Calculated properties

Calculations on the (100) surface of SrRh2Sn2 (space group P4/nmm) (6.8 Å film) with hybrid DFT (HSE06) yield a computed band gap of 0.00 eV.
Calculations on the (100) surface of AgSnMnTe3 (space group P21/m) (15.1 Å film) with hybrid DFT (HSE06) yield a computed band gap of 0.00 eV.
With HISS, we obtain for Ca3Pd2Ag (space group P4/mmm, tetragonal) a computed band gap of 0.00 eV.
Calculations on the (100) surface of Pt5In (space group C2/m, monoclinic) (slab thickness = 9.2 Å) with hybrid DFT (HSE06) yield a computed band gap of 0.00 eV.
Calculations on MgCu2SiS2TeSe (space group Cm, monoclinic) with HSE12 yield a computed band gap of 2.34 eV.
With hybrid DFT (HSE06), we obtain for the (010) surface of YNbN2 (space group Pnma, orthorhombic) (slab thickness = 6.5 Å) a computed band gap of 0.00 eV.
With r2SCAN+D3(BJ)-ATM+SOC, we obtain for the (110) surface of LiGaSi (space group F-43m, cubic) (slab thickness = 22.6 Å) a computed band gap of 0.00 eV.
Calculations on the (010) surface of BaCuBiTe3 (space group P21/m) (4.4 Å film) with hybrid DFT (HSE06) yield a computed band gap of 1.77 eV.
Calculations on the (110) surface of Al2SiTe (space group I-42d, tetragonal) (slab thickness = 14.7 Å) with hybrid DFT (HSE06) yield a computed band gap of 1.04 eV.
With HISS, we obtain for the (100) surface of Ga5As3Sb2 (space group I-4m2) (6.2 Å film) a computed band gap of 0.67 eV. Experiment gives GaAs0.6Sb0.4 (alloy, F-43m) a band gap of 0.95 eV (298 K, E0 transition; flash-evaporated films and bulk samples, optical measurement).
Calculations on the (110) surface of monoclinic ZrO2 (slab thickness = 7.3 Å) with hybrid DFT (HSE06) yield a computed band gap of 5.42 eV. Measurements on bulk ZrO2 (P21/c) find a band gap of 5.5 eV.
Calculations on the (110) surface of MgGeN2 (space group I-42d, tetragonal) (slab thickness = 8.3 Å) with DFT-PBEsol yield a computed band gap of 1.77 eV. When MgGeN2 (Pna21) is measured, the band gap is 4.28 eV (film, optical transmittance).
Calculations on the (0001) surface of MnIr2Al4 (space group R-3m) (6.7 Å film) with hybrid DFT (HSE06) yield a computed band gap of 0.00 eV.
Calculations on the (110) surface of PdAu3In (space group Cmcm, orthorhombic) (slab thickness = 8.0 Å) with optPBE-vdW yield a computed band gap of 0.00 eV.
Calculations on Ir2Pd2Co3NiSi4 (space group Fmm2, orthorhombic) with r2SCAN+rVV10 yield a computed band gap of 0.00 eV.
Calculations on the (11-20) surface of In4P2AsSb (space group P3m1, trigonal) (slab thickness = 10.7 Å) with hybrid DFT (HSE06) yield a computed band gap of 1.34 eV.
With PBEsol+DMFT, we obtain for the (100) surface of perovskite GdCrO3 (slab thickness = 11.0 Å) (remark: not the ground state; 4f levels left out) a computed band gap of 1.74 eV. As measured, bulk GdCrO3 (Pnma) has a band gap of 3.21 eV (powder, UV-Vis diffuse reflectance).
Calculations on the (100) surface of HgSe (space group Pmmn, orthorhombic) (slab thickness = 8.7 Å) with DFT (r2SCAN) yield a computed band gap of 0.95 eV. When bulk HgSe (F-43m) is measured, the band gap is 0.0 eV (zero-gap material).
With hybrid DFT (HSE06), we obtain for the (101) surface of Zr4NiCu (space group P4/mcc, tetragonal) (slab thickness = 4.0 Å) a computed band gap of 0.00 eV.
With DFT (r2SCAN), we obtain for Al2B4N5P (space group R3, rhombohedral) a computed band gap of 2.06 eV.
Calculations on Ni2Si (space group I4/mmm, tetragonal) with HSEsol yield a computed band gap of 0.00 eV. As measured, Ni2Si (Pnma) has a band gap of 0 eV (metallic, no gap).
With hybrid DFT (HSE06), we obtain for the (110) surface of VNi (space group P4/mmm, tetragonal) (slab thickness = 8.8 Å) a computed band gap of 0.00 eV.
With hybrid DFT (HSE06), we obtain for the (010) surface of CaIrIn2 (space group Cmcm, orthorhombic) (slab thickness = 10.4 Å) a computed band gap of 0.00 eV.
With DFT (LDA), we obtain for a (101) film of BaCaAsF (about 8 Å thick (on the ordered crystal's own axes), with Pb for the outermost Ca) a computed band gap of 0.93 eV.
Calculations on the (100) surface of NbW8 (space group I4/mmm) (4.8 Å film) with DFT (r2SCAN) yield a computed band gap of 0.00 eV.
With HISS+SOC, we obtain for the (010) surface of SrAgBiSe3 (space group P2_1/m, monoclinic) (slab thickness = 4.2 Å) a computed band gap of 2.36 eV.
Calculations on the (110) surface of Pt3Ni5 (space group P4/mmm, tetragonal) (slab thickness = 7.5 Å) with hybrid DFT (HSE06) yield a computed band gap of 0.00 eV.
With DFT-PBEsol, we obtain for the (10-10) surface of Pt2Si3 (space group P6_3/mmc, hexagonal) (slab thickness = 6.8 Å) a computed band gap of 0.00 eV.
With DFT (LDA), we obtain for Co2Ni3Ru (space group P4/mmm, tetragonal) a computed band gap of 0.00 eV.
With DFT-PBEsol, we obtain for the (10-10) surface of ScRhAs (space group P-62m, hexagonal) (slab thickness = 17.0 Å) a computed band gap of 0.00 eV.
With SCAN, we obtain for the (0001) surface of LaBiO3 (space group R-3, rhombohedral) (slab thickness = 9.9 Å) a computed band gap of 1.73 eV.
With DFT-PBEsol, we obtain for InSnSb (space group R3m, rhombohedral) a computed band gap of 0.00 eV.